| Crystal | Symmetry | Case | Theory | Remark | Volume per atom [Å3/atom] | measured |
|---|---|---|---|---|---|---|
| As2S2SnTi | #44 | - | PBE | - | 20.4 | - |
| MoN | #194 | (0001)-plane biaxial strain: -1.6% | r²SCAN | - | 9.8 | unstrained MoN (P63mc): volume = 10.01 Å³/atom (diffraction) |
| Al6TaW | #12 | - | PBE | - | 15.6 | - |
| cubic perovskite O3PbZr | - | under 2 GPa | PBE | - | 14.5 | O3PbZr (Pbam) at ambient pressure: volume = 14.27 Å³/atom (100 K, diffraction) |
| KLaMg2O4 | #123 | (001)-plane biaxial strain: +3% | PET-OMat-S (machine-learned potential) | - | 15.8 | - |
| alpha-Sn | Fd-3m | - | PBE | - | 36.9 | volume = 34.19 Å³/atom (diffraction) |
| GeMnN2 | #156 | (0001)-plane biaxial strain: +1% | PBE | not the ground state | 11.5 | - |
| Cu | I4/mmm | - | SevenNet-l3i5 (machine-learned potential) | - | 11.9 | Cu (Fm-3m): volume = 11.81 Å³/atom (diffraction) |